DFT results

Crystal	Symmetry	Case	Functional	Remark	Result	measured
orthorhombic potassium aluminate	-	+0.8% biaxial strain in the (001) plane	DFT (r2SCAN)	-	calculated lowest direct band-gap energy E_dir 4.851 eV	-
Hg₂Zn₄S₅Se	P3m1	-	PET-OMat-S (machine-learned potential)	-	ΔEf -0.55 eV/atom	-
SnGe₂SSe₂	Imm2	-	MACE-MPA-0 (machine-learned potential)	without LO-TO splitting	highest optical phonon frequency at Γ 209 cm⁻¹	-
Al₂Ga₄As₃Sb₃	P3m1	-1.5% biaxial strain in the (0001) plane	DFT (r2SCAN)	-	ΔE vs. the undeformed cell 5.355 meV atom⁻¹; average in-plane stress (σxx + σyy)/2 (tensile > 0) -2.211 GPa	-
PSiF₇	P1̄	-	r2SCAN+rVV10	-	ΔEf -2.62 eV/atom	-
InSb₄Te₇	P3̄m1	+0.8% biaxial strain in the (0001) plane	OFR2	-	calculated electronic band gap 0.00 eV	-
PdSr₃Na	I4mm	-	AM05	-	calculated electronic band gap 0.00 eV	-
Ti	Im-3m	-	vdW-DF2	-	D(E) averaged from about 0.2 eV below to about 0.2 eV above EF 2.414 states/eV per atom; mean carrier speed at the Fermi energy 2.871 10⁵ m/s	-
CaGeC₂O₆	R3̄	-	DFT (r2SCAN)	-	onset of the high-absorption region (α ≥ 10/μm) 4.041 eV; R(589 nm) 10.61 %; refractive index at 589 nm 1.966; k at 589 nm 0.000; refractive index at 193 nm 1.951; k at 193 nm 0.701	-
B2 AlIr	Pm3̄m	-	hybrid DFT (HSE06)	-	ΔEf -1.17 eV/atom	formation enthalpy -185 kJ/mol (give or take 0.018, by direct synthesis calorimetry)
Ca2SnO4	Pnma	-	rigid-ion Morse (force field)	-	V/N 15.4 Å3/atom	Ca2SnO4 (Pbam): volume 13.02 Å³/atom (diffraction)
Pd₉HfSi₂	P4/mmm	-	DFT (LDA)	-	ΔEf -0.62 eV/atom	-